Crystal, Space group, Case, Theory, Remark, Result, observed
Al2NTe, R-3m, -, PET-OMat-S (machine-learned potential), -, C11 105.2 GPa; C12 117.9 GPa; C13 58.55 GPa; C33 164.8 GPa; C44 40.00 GPa, -
rock-salt VN, Fm-3m, on the lattice of VC, SevenNet-0 (machine-learned potential), -, C11 384.8 GPa; C12 201.5 GPa; C44 -39.23 GPa, "VN (Fm-3m): C11 = 533 GPa (film, line-focus acoustic microscopy), C12 = 135 GPa (film, line-focus acoustic microscopy); VN (cubic, Fm-3m): C44 = 138 GPa (epitaxial single-crystal film on MgO(001), 1.2 um thick, SAW velocity directional variation)"
B2 RuHf, -, -, r2SCAN, doubtful, C11 415.1 GPa; polycrystalline Poisson's ratio ν (Hill average) 0.280; polycrystalline longitudinal sound velocity 5.086 km/s, -
rhombohedral magnesium titanium oxide (MgTiO₃), R3m, -, PBEsol, doubtful: the cell is unstable against strain in DFT, C11 181.9 GPa; C12 155.7 GPa; C13 56.76 GPa; C33 197.3 GPa; C44 -760.4 GPa, -
AlB2Sb2P, P3m1, -, MACE-MPA-0 (machine-learned potential), -, C11 71.87 GPa; C12 20.95 GPa; C13 23.02 GPa; C33 64.26 GPa; C44 -29.81 GPa, -
trigonal lanthanum scandium oxide (LaScO₃), P3m1, -, MACE-MPA-0 (machine-learned potential), -, C11 152.1 GPa; C12 132.8 GPa; C13 61.96 GPa; C33 117.4 GPa; C44 45.21 GPa, -
face-centered tetragonal In, -, -, SevenNet-l3i5 (machine-learned potential), -, C11 33.00 GPa; C12 32.29 GPa; C13 32.65 GPa; C33 37.80 GPa; C44 -1.01 GPa, "C11 = 45.35 GPa (tetragonal, single crystal, 300 K, adiabatic), C12 = 40 GPa (single crystal), C13 = 40.5 GPa (single crystal, 293 K), C33 = 44.4 GPa (single crystal, 293 K), C44 = 6.52 GPa (tetragonal, single crystal)"
cuprite (Cu₂O), -, -, vdW-DF, -, C11 88.33 GPa; C12 83.11 GPa; C44 -0.42 GPa, "C11 = 116.5 GPa (pulse-echo), C12 = 100.3 GPa (pulse-echo), C44 = 10.9 GPa (cubic)"
face-centered cubic Mo, -, -, LDA, doubtful: the cell is unstable against strain in DFT, C11 139.7 GPa; C12 335.9 GPa; C44 4.12 GPa, -
tetragonal cadmium lead selenide (Cd₂PbSe₃), I4̄m2, -, PBEsol, doubtful: the cell is unstable against strain in DFT, C11 59.59 GPa; C12 30.85 GPa; C13 42.11 GPa; C33 57.81 GPa; C44 -48.59 GPa, -
hexagonal Na₆CS, P6̄m2, -, PET-MAD-S 1.6 (machine-learned potential), -, C11 24.88 GPa; C12 35.29 GPa; C13 9.64 GPa; C33 46.44 GPa; C44 3.36 GPa, -
tetragonal Mg₄As₂S, P4/mmm, -, PET-OMat-S (machine-learned potential), -, C11 104.2 GPa; C12 23.33 GPa; C13 24.08 GPa; C33 135.5 GPa; C44 31.01 GPa, -
B2 TaRu, Pm3̄m, -, PBE, doubtful: the cell is unstable against strain in DFT, C11 123.5 GPa; C12 318.5 GPa; C44 84.08 GPa, -
trigonal intermetallic TiCuAl, P3m1, -, MACE-MPA-0 (machine-learned potential), -, C11 118.7 GPa; C12 75.68 GPa; C13 64.28 GPa; C33 182.2 GPa; C44 36.31 GPa, -
rhombohedral intermetallic ScPd₄AuZn₂, R3̄m, -, SevenNet-l3i5 (machine-learned potential), -, C11 166.2 GPa; C12 119.2 GPa; C13 96.85 GPa; C33 184.5 GPa; C44 7.18 GPa, -
fcc Nb, -, -, PBEsol, doubtful: the cell is unstable against strain in DFT, C11 -26.78 GPa; C12 277.3 GPa; C44 -63.06 GPa, -
hexagonal tungsten aluminum nitride (W₂AlN₃), P6̄m2, -, SevenNet-0 (machine-learned potential), -, C11 445.5 GPa; C12 294.7 GPa; C13 96.93 GPa; C33 712.9 GPa; C44 -71.03 GPa, -
tetragonal indium chloride (InCl), I4/mmm, -, LDA, doubtful: the cell is unstable against strain in DFT, C11 26.26 GPa; C12 23.81 GPa; C13 12.78 GPa; C33 18.48 GPa; C44 -7.10 GPa, -
YScO3, P3m1, -, PBE, doubtful: the cell is unstable against strain in DFT, C11 241.0 GPa; C12 146.2 GPa; C13 89.94 GPa; C33 153.4 GPa; C44 70.81 GPa, -
rhombohedral zinc tin nitride (ZnSnN₂), R3̄m, -, MACE-MPA-0 (machine-learned potential), doubtful: the cell is unstable against strain in DFT, C11 276.5 GPa; C12 113.3 GPa; C13 72.09 GPa; C33 273.8 GPa; C44 1.72 GPa, -
rhombohedral Na₄Tl₂CSe, R3̄m, -, MACE-MPA-0 (machine-learned potential), -, C11 31.04 GPa; C12 28.54 GPa; C13 10.98 GPa; C33 19.00 GPa; C44 10.02 GPa, -
hexagonal KZrPBr₂, P6̄m2, -, PBEsol, -, C11 56.05 GPa; C12 55.64 GPa; C13 15.79 GPa; C33 66.85 GPa; C44 16.51 GPa, -
HgCdSb, F-43m, -, PET-OMat-S (machine-learned potential), doubtful: the cell is unstable against strain in DFT, C11 33.85 GPa; C12 46.96 GPa; C44 -17.12 GPa, -
bcc Ni, -, -, PET-OMat-S (machine-learned potential), doubtful: the cell is unstable against strain in DFT, C11 155.7 GPa; C12 221.9 GPa; C44 156.6 GPa, -